Calculated properties

formula & space group & measured & functional & result \\
\hline
yttrium hypocarbide electride & No. 166 & - & DFT (LDA) & net magnetic moment μ 0.0 μB per atom \\
hcp elemental ruthenium & - & volume 13.57 Å³/atom (diffraction) & rev-vdW-DF2 & mean atomic volume 14 Å^3/atom \\
BiCuOSe (bismuth copper selenium oxide) & No. 129 & bulk modulus 83 GPa (powder, synchrotron XRD in diamond anvil cell) & LAK & bulk modulus B_0 71 GPa \\
HgTe (mercury(II) telluride) & No. 216 & cohesive energy 1.6 eV per atom (298 K) & DFT (r2SCAN) & cohesion energy 1.57 eV/atom \\
shandite Co₃S₂Sn₂ & - & - & revPBE+D3 & longitudinal sound velocity 5.38 km/s; transverse acoustic velocity 3.10 km/s; characteristic Debye temperature Θ 415 K \\
Cu₂O₂Pb & No. 15 & - & revPBE+D3 & ΔE_f -0.5 eV/atom \\
Mo₂S₃ (molybdenum(III) sulfide) & No. 11 & - & DFT (LDA) & net magnetic moment μ 0.0 μB per atom \\
SmNbO₄ (samarium orthoniobate) & No. 15 & - & HSE06+D3 & mean atomic volume 13 Å^3/atom \\
A15 SnV₃ & - & a = 4.94 Å (cubic) & r²SCAN+D3 & cell parameter a 4.986 angstrom \\
GdIn3 & Pm-3m & - & DFT (LDA) & mean atomic volume 23 Å^3/atom \\
rock-salt sodium bromide & No. 225 & band gap 7.4 eV & optB88-vdW & calculated bandgap energy 4.2 eV \\
CaI₂ (calcium diiodide) & No. 164 & a = 4.489, c = 6.964 Å (hexagonal) & DFT (r2SCAN) & cell parameter a 4.515 angstrom; cell parameter along the c axis 7.248 angstrom \\
α-anhydrous beryllium sulfate & - & volume 11.59 Å³/atom (diffraction) & RPBE & mean atomic volume 13 Å^3/atom \\
La₃Ni & No. 62 & - & PBE+D3 & net magnetic moment μ 0.0 μB per atom \\
calcium magnesium orthosilicate olivine & - & a = 11.11, b = 6.389, c = 4.828 Å (diffraction, on the paper's own axes) & B3LYP & cell parameter a 11.203 angstrom; cell length b 6.401 angstrom; cell parameter along the c axis 4.848 angstrom \\
B20 manganese silicide & - & saturation moment per atom 0.2 μB (magnetization measurement) & optB86b-vdW & net magnetic moment μ 0.5 μB per atom \\